Calculated properties

formula	space group	observed	functional	calculated minimum direct energy gap [eV]	calculated band gap with SOC [eV]
PbO	I4/m	PbO (P4/nmm): smallest direct gap = 2.84 eV (300 K, optical absorption); PbO (litharge (α, tetragonal), P4/nmm): band gap = 1.9 eV	r2SCAN+rVV10	1.87	1.56